## AgNiF6 [P2_1/c]
r2SCAN+U results
E_hull: 34 meV atom⁻¹
mass density: 4.70 g/cm3

## CaZr(SO4)3 [R3c]
r2SCAN shifted to the HSE06 gap results
photon energy at which the direct absorption coefficient reaches 1 μm⁻¹: 5.94 eV
theoretical absorption onset energy minus bandgap: 0.03 eV
photon energy at which the direct absorption coefficient reaches 10 μm⁻¹: 6.13 eV
direct-transition absorption coefficient α(589 nm): 0.00 per μm
maximum theoretical PV efficiency for a 0.5-micrometer-thick absorber (direct absorption only): 0.0 %

## AgScCr2O7 [C2]
r2SCAN+U results
avg. Bader charge (Ag): 0.80 e
avg. Bader charge (Sc): 2.16 e
avg. Bader charge (Cr): 2.13 e
avg. Bader charge (O): -1.03 e

## Mn2RuIr [P4/mmm]
DFT (r2SCAN) results
Mn–Ir nearest-neighbor distance: 2.64 Å
Mn–Ru nearest-neighbor distance: 2.64 Å

## NaCa2AcO4 [I4/mmm]
hybrid DFT (HSE06) results
theoretical minimum direct band gap: 4.44 eV
theoretical Eg (with SOC): 3.94 eV
theoretical lowest direct bandgap including spin-orbit interaction: 3.98 eV

## CaIrZnSn [Cmc2_1]
DFT (r2SCAN) results
C44: 35.9 GPa
C55: 60.5 GPa
C66: 24.6 GPa

## Nb2Mn3Pt4 [C2/m]
DFT (r2SCAN) results
maximum ρλ over the transport axes: 42.5 ×10⁻¹⁶ Ω m²

## BaScCr2O8 [P-3m1]
r2SCAN+U results
ħω_p: 0.81 eV
RMS Fermi velocity: 0.96 ×10⁵ m/s
ρ0λ product: 80.4 ×10⁻¹⁶ Ω m²
plasma frequency along the direction where it is lowest: 0.33 eV
maximum Drude plasma frequency: 0.97 eV
best-axis ρλ: 58.3 ×10⁻¹⁶ Ω m²

## Mg2Ag5Ga2 [C2/c]
DFT (r2SCAN) results
principal EFG component Vzz at the Mg site: -1.09 ×10²¹ V/m²
Mg-site field-gradient asymmetry parameter: 0.77
magnitude of CQ(Mg): 5.24 MHz
highest NQR transition frequency for Mg: 1.44 MHz
principal EFG component Vzz at the Ga site: 5.60 ×10²¹ V/m²
Ga-site field-gradient asymmetry parameter: 0.51

## Rh6GaAl5 [Cmmm]
DFT (r2SCAN) results
450 nm reflectance: 43 %
550 nm reflectance: 43 %
633 nm reflectance: 46 %
650 nm reflectance: 47 %

## Cs2LaNdSe4 [P2/m]
r2SCAN+rVV10 results
mean Bader atomic volume of cesium: 38.6 Å³
mean Bader atomic volume of lanthanum: 22.4 Å³
mean Bader atomic volume of neodymium: 20.5 Å³
mean Bader atomic volume of selenium: 39.9 Å³

## Ca3VI8 [R-3m]
r2SCAN+U+rVV10 results
E_hull: 18 meV atom⁻¹
mass density: 4.26 g/cm3
DFT+SOC formation energy: -1.543 eV/atom

## C5H5Br2N3 [Pbcn]
r2SCAN+rVV10 results
cell volume per atom: 11.6 Å³/atom
lab value: volume 12.11 Å³/atom (293 K, diffraction)

## CrCoRuGe [F-43m]
r2SCAN + spin-orbit coupling results
chromium orbital moment m_orb for S ∥ a: -0.009 μ_B
cobalt orbital moment m_orb for S ∥ a: 0.029 μ_B
ruthenium orbital moment m_orb for S ∥ a: 0.025 μ_B

## Ca2AuP [R3m]
r2SCAN+rVV10 shifted to the HSE06 gap results
theoretical absorption onset energy minus bandgap: 0.42 eV
photon energy at which the direct absorption coefficient reaches 10 μm⁻¹: 1.28 eV
direct-transition absorption coefficient α(589 nm): 13 per μm
maximum theoretical PV efficiency for a 0.5-micrometer-thick absorber (direct absorption only): 16.6 %

## SrPtGe [I41md]
DFT (r2SCAN) results
DOS at EF with SOC: 0.35 per eV per atom

## SmCu2Ge2 [I4/mmm]
DFT (r2SCAN) results
Sm 5d electron count per atom (filled states): 2.3
occupied Sm 5d band centre relative to EF: -2.78 eV
Cu 3d electron count per atom (filled states): 9.7
occupied Cu 3d band centre relative to EF: -3.58 eV
Ge 4s electron count per atom (filled states): 1.4
occupied Ge 4s band centre relative to EF: -9.29 eV

## CsSbPoO6 [Imma]
DFT (r2SCAN) results
electron DOS effective mass: 0.31 m0
electron effective density of states (Nc) at 300 K: 4.4e+18 cm^-3
energy difference between the first and second conduction bands: 2.80 eV
effective hole mass: 3.0 m0
m*_DOS,h: 5.1 m0
effective DOS Nv (T = 300 K): 2.9e+20 cm^-3

## Fe6RhIr [P4/mmm]
DFT (r2SCAN) results
DOS at EF: 0.29 per eV per atom

## Y2AsP [R-3m]
DFT (r2SCAN) results
C11: 162 GPa
C12: 41.3 GPa
C13: 53.6 GPa
C33: 150 GPa
C44: 72.6 GPa
C14: 17.0 GPa

## La2MgPdO6 [P2_1/c]
DFT (r2SCAN) results
avg. Bader charge (La): 2.16 e
avg. Bader charge (Mg): 1.76 e
avg. Bader charge (Pd): 1.47 e
avg. Bader charge (O): -1.26 e

## PbMgCdCl6 [P-31c]
r2SCAN+rVV10 results
Mg–Cl nearest-neighbor distance: 2.50 Å
Cd–Cl nearest-neighbor distance: 2.62 Å
Pb–Cl nearest-neighbor distance: 2.89 Å

## LaBi3 [Cmcm]
r2SCAN+rVV10 results
interband ε2 at 0.5 eV: 97
interband ε2 at 0.75 eV: 54
interband ε2 at 1 eV: 40
interband ε2 at 1.25 eV: 30
interband ε2 at 1.5 eV: 22
interband ε2 at 2 eV: 15

## Na6Sr3P4S16 [R3m]
DFT (r2SCAN) results
P 3p electron count per atom (filled states): 2.8
S 3p electron count per atom (filled states): 4.9
normalized first moment of the occupied S 3p projected density of states about the VBM: -2.01 eV

## LiCoPO4 (lithium cobalt(II) phosphate) [C2/c]
r2SCAN+U results
mean Bader atomic volume of lithium: 3.1 Å³
mean Bader atomic volume of cobalt: 9.1 Å³
mean Bader atomic volume of phosphorus: 2.8 Å³
mean Bader atomic volume of oxygen: 13.4 Å³

## BaFe2Se3 [Pmc2_1]
r2SCAN+rVV10 shifted to the HSE06 gap results
index of refraction for a-polarized light (589 nm): 4.33
nb(589 nm): 4.09
index of refraction for c-polarized light (589 nm): 3.04

## Sc2Ni3Pt3 [Pmmm]
DFT (r2SCAN) results
Sc 3d electron count per atom (filled states): 2.0
occupied Sc 3d band centre relative to EF: -2.89 eV
Ni 3d electron count per atom (filled states): 8.8
occupied Ni 3d band centre relative to EF: -1.69 eV
Pt 5d electron count per atom (filled states): 9.0
occupied Pt 5d band centre relative to EF: -3.63 eV

## LiBaAlF6 [P2_1/c]
DFT (r2SCAN) results
cell volume per atom: 12.8 Å³/atom
lab value: volume 12.84 Å³/atom (296 K, diffraction)

## InAlF4 [C2/c]
hybrid DFT (HSE06) results
theoretical minimum direct band gap: 3.69 eV
theoretical Eg (with SOC): 3.17 eV

## Ni7RhPt2 [P-1]
r2SCAN + spin-orbit coupling results
magnetocrystalline anisotropy coefficient: 3.12 MJ/m³
magneto-crystalline anisotropy energy E_MCA: 0.29 meV per magnetic atom
magnetic anisotropy field HK: 12 T
κ (magnetic hardness): 3.07
BH_max limit: 83 kJ/m³
magnetic polarization J (spin only): 0.65 T

## Ta5B6 [Cmmm]
DFT (r2SCAN) results
ħω_p: 5.24 eV
RMS Fermi velocity: 6.99 ×10⁵ m/s
ρ0λ product: 13.1 ×10⁻¹⁶ Ω m²
plasma frequency along the direction where it is lowest: 4.98 eV
maximum Drude plasma frequency: 5.51 eV
best-axis ρλ: 11.9 ×10⁻¹⁶ Ω m²

## MgPdCuGa [F-43m]
DFT (r2SCAN) results
Pd 4d PDOS at EF (states/eV/Pd atom): 0.20
Cu 3d PDOS at EF (states/eV/Cu atom): 0.085
Ga 4s PDOS at EF (states/eV/Ga atom): 0.083
Ga 4p PDOS at EF (states/eV/Ga atom): 0.51